{"formula": "ordered HgSe0.2Te0.8", "sg": "I-4m2", "xc": "PBEsol", "volume [Å³/atom]": 33}
{"formula": "PbAg4GeSe2Te4", "sg": "Cm", "xc": "PET-MAD-S 1.6 (machine-learned potential)", "lowest optical phonon at the zone centre (negative if imaginary) [cm⁻¹]": 22.30}
{"formula": "N-niobium pentoxide", "case": "(001) in-plane biaxial strain of -3.6%, no out-of-plane cell relaxation", "xc": "HSE06", "mean electron mass [m_e]": 0.79, "experiment": "unstrained Nb2O5 (phase not stated): electron mass = 3 m_e (density-of-states)"}
{"formula": "Ga2Ag2SeTe3", "sg": "Fmm2", "xc": "PET-MAD-S 1.6 (machine-learned potential)", "remark": "without LO-TO splitting", "top optical phonon [cm-1]": 259}
{"formula": "CBr2Se4", "sg": "Pna21", "case": "at 0.5 GPa", "xc": "r2SCAN+D3(BJ)", "lattice constant a [Å]": 20.70, "lattice constant b [Å]": 4.080, "lattice constant c [Å]": 8.626, "density [g/cm³]": 4.446, "mean distance to the nearest neighbour [Å]": 2.125, "shortest distance from C to its first shell of neighbours [Å]": 1.835, "experiment": "CBr2Se4 (Pna21): a = 21.169, b = 4.176, c = 8.496 Å (diffraction, on the paper's own axes)"}
{"formula": "Ga2Se2Te", "sg": "I41md", "case": "+1% biaxial strain in the (100) plane", "xc": "HSE06", "calculated smallest direct gap [eV]": 2.581, "hole mass (harmonic mean over directions) [m_e]": 0.519, "energy relative to the unstrained cell [meV/atom]": 0.761, "mean in-plane stress, positive in tension [GPa]": 0.538}
{"formula": "Pd2RhFe", "sg": "P4/mmm", "case": "fixed FeRhNi2 cell", "xc": "PBEsol", "calculated band gap [eV]": 0.0}
{"formula": "Ru8Ag", "sg": "I4/mmm", "xc": "MACE-MPA-0 (machine-learned potential)", "lowest optical phonon at the zone centre (negative if imaginary) [cm⁻¹]": 95.45}
{"formula": "magnesiocoulsonite (V2MgO4)", "xc": "mBEEF", "remark": "not the ground state", "density of states within about 0.4 eV of the Fermi level [states/eV per atom]": 0.525, "spin polarisation near the Fermi level [%]": 100, "largest spin moment on one atom [μB]": 1.925, "experiment": "ordered moment = 0.47 μB (for V, the component along c, at a low temperature, by neutron diffraction, on a single crystal)"}
{"formula": "MoWGe4", "sg": "Cmmm", "case": "at 4 GPa", "xc": "r2SCAN", "calculated band gap [eV]": 0.0}
{"formula": "Pd9HfSi2", "sg": "P4/mmm", "xc": "r2SCAN", "elastic constant C33 [GPa]": 265.1, "elastic constant C44 [GPa]": 91.45, "Poisson's ratio (Hill average)": 0.329, "longitudinal speed of sound in a polycrystal [km/s]": 5.100, "transverse speed of sound in a polycrystal [km/s]": 2.575, "elastic Debye temperature [K]": 350.7}
{"formula": "Y5Mo2O12", "sg": "C2/m", "case": "+3% uniaxial strain along [100]", "xc": "PBEsol+DMFT", "largest lasting moment of a d shell in the paramagnet [μB]": 0.342, "largest instantaneous moment of a d shell [μB]": 1.572}
{"formula": "HgBe2SSe2", "sg": "Cmc21", "xc": "r2SCAN", "hole mass (harmonic mean over directions) [m_e]": 0.444}
{"formula": "BiPd4Hf4Sb3", "sg": "Fmm2", "xc": "r2SCAN+rVV10", "remark": "doubtful: it includes the strain energy of another functional's geometry", "energy of formation [eV/atom]": -0.5}
{"formula": "Hf2Zr2SSe7", "sg": "P3m1", "case": "on the lattice of Hf2Ti2SSe7", "xc": "HSE06", "remark": "doubtful", "calculated smallest direct gap [eV]": 1.584}
{"formula": "NaLiSO4", "sg": "I-4", "xc": "PBEsol", "bulk modulus [GPa]": 39}
{"formula": "orthorhombic MgSiN2", "sg": "Pna21", "case": "at 4 GPa", "xc": "HSE06", "lattice constant a [Å]": 5.225, "lattice constant b [Å]": 6.409, "lattice constant c [Å]": 4.940, "density [g/cm³]": 3.228, "mean distance to the nearest neighbour [Å]": 1.809, "shortest distance from Mg to its first shell of neighbours [Å]": 2.049, "experiment": "MgSiN2 (Pna21): a = 5.282, b = 6.459, c = 4.986 Å (293 K, powder XRD, on the paper's own axes); MgSiN2 (Pna21) at ambient pressure: density = 3140 kg/m³, or 3.14 g/cm³ (ceramic, 300 K)"}
{"formula": "MgGa2SiO6", "sg": "P-6m2", "xc": "r2SCAN+D4", "calculated smallest direct gap [eV]": 1.490}
{"formula": "double perovskite strontium iron niobate", "sg": "I4/m", "xc": "vdW-DF2", "remark": "not the ground state", "volume [Å³/atom]": 14}
{"formula": "CrTi3Ge4", "sg": "R-3m", "xc": "LDA", "net moment [μB/atom]": 0.2}
{"formula": "SnMg3Si2O8", "sg": "C2/m", "case": "(100) in-plane biaxial strain of +2%, no out-of-plane cell relaxation", "xc": "PBEsol", "hole mass (harmonic mean over directions) [m_e]": 2.433, "energy relative to the unstrained cell [meV/atom]": 7.318, "mean in-plane stress, positive in tension [GPa]": 5.033}
{"formula": "CuS2C2O6F6", "sg": "P-1", "case": "uniaxial strain ε = -1.5% along [010]", "xc": "PBE0", "calculated band gap [eV]": 4.0}
{"formula": "InTe2", "sg": "P-3m1", "xc": "HSE06+D3(BJ)", "density of states within about 0.2 eV of the Fermi level [states/eV per atom]": 0.431, "mean Fermi velocity [10⁵ m/s]": 9.290, "energy relative to the Cmcm structure [meV/atom]": 52.88}
{"formula": "HfCrF6", "sg": "I4/mmm", "case": "under 9 GPa pressure", "xc": "r2SCAN", "largest spin moment on one atom [μB]": 3.049}